{"compound": "Ag2BeSiSe4", "space_group": "I-4", "method": "DFT (r2SCAN)", "volume [Å³ per atom]": 22}
{"compound": "GaGe2Si15Te2 (021)", "space_group": "Cmc21", "method": "r2SCAN+D4", "remark": "perhaps lowered by a distortion", "surface energy [J/m²]": 1.4}
{"compound": "MgZnSi2P4", "space_group": "I-4", "method": "an optimally tuned hybrid (PBE-based)", "tuned share of exact exchange at short range [%]": 24.7, "spread of the Wannier function that it's tuned on [Å²]": 2.79}
{"compound": "Sc3Sb2Te", "space_group": "Immm", "method": "r2SCAN+rVV10", "elongation of the equilibrium shape": 1.01, "flatness of the equilibrium shape": 1, "share of the equilibrium shape on its main form of face [%]": 62, "mean surface energy of the equilibrium shape [J/m²]": 0.69, "formation energy of a 5 nm particle [eV per atom]": -1.066, "sphericity of the equilibrium shape": 0.82}
{"compound": "MgTe", "space_group": "F-43m", "measured": "band gap = 3.67 eV (2 K)", "method": "HSE06+D3", "calculated band gap [eV]": 3.5}
{"compound": "Ti3N4", "space_group": "P63/m", "method": "DFT (r2SCAN)", "density [g/cm³]": 3.99, "energy above competing phases [meV/atom]": 182, "cohesive energy [eV/atom]": 6.26}
{"compound": "CuBe2P2N5 (100)", "space_group": "Cmc21", "method": "r2SCAN+rVV10", "surface energy [J/m²]": 1.1}
{"compound": "Cs2TlInF6", "space_group": "Fm-3m", "method": "DFT (r2SCAN)", "volume [Å³ per atom]": 21}
{"compound": "AgCuAl2Te4 (100)", "space_group": "I-4", "method": "DFT (r2SCAN)", "surface energy [J/m²]": 0.6}
{"compound": "Na2Ni7O14", "space_group": "R-3", "method": "r2SCAN+U", "largest atomic moment [μB]": 1.60, "magnetisation [T]": 0.00, "lead of parallel spins over the best other order [meV per magnetic atom]": -5}
{"compound": "AlTe", "space_group": "P63/mmc", "method": "HSE06+D3", "calculated least direct gap [eV]": 2.60, "calculated band gap with spin-orbit coupling [eV]": 1.03, "density [g/cm³]": 4.36, "energy above competing phases [meV/atom]": 16}
{"compound": "NiPdAl2", "space_group": "Fm-3m", "method": "DFT (r2SCAN)", "bulk modulus [GPa]": 173}
{"compound": "RhCdSn", "space_group": "P4/nmm", "system": "(001) surface", "method": "DFT (r2SCAN)", "adsorption energy of H by r2SCAN [eV]": 0.08, "adsorption energy of S by r2SCAN [eV]": -0.84, "adsorption energy of H less that of S by r2SCAN [eV]": 0.92}
{"compound": "Zr2OsPd2Cd2", "space_group": "I4/mmm", "method": "DFT (r2SCAN)", "volume [Å³ per atom]": 18}
{"compound": "AsI3", "space_group": "R-3", "measured": "volume = 40.19 Å³/atom (diffraction)", "method": "r2SCAN+rVV10", "volume [Å³ per atom]": 38}
{"compound": "BaSr2As2 (0001)", "space_group": "P-3m1", "method": "DFT (r2SCAN)", "adsorption energy of whole NH3 in r2SCAN [eV]": -0.62}